AlCoCl6 in C2 | rVV10 | atomic volume 21 Å^3/atom
RuFeK2O6 in R3m | r²SCAN | atomic volume 14 Å^3/atom
Sr3As2P in P-62m | HSE | atomic volume 30 Å^3/atom
Cu4Pd in I4/m | r²SCAN | atomic volume 12 Å^3/atom [experiment: Cu4Pd (P42/m): volume = 12.44 Å³/atom (diffraction)]
WHfSi2C4 in P3m1 | GGA-PBEsol | atomic volume 12 Å^3/atom
SnPb3TeSSe2 in C2/m | GGA-PBEsol | atomic volume 28 Å^3/atom
Eu2PI in R-3m | GGA-PBEsol | atomic volume 29 Å^3/atom [experiment: volume = 32.98 Å³/atom (diffraction)]
NiCoMo2Si2 in R3m | PET-OMat-S (machine-learned potential) | atomic volume 14 Å^3/atom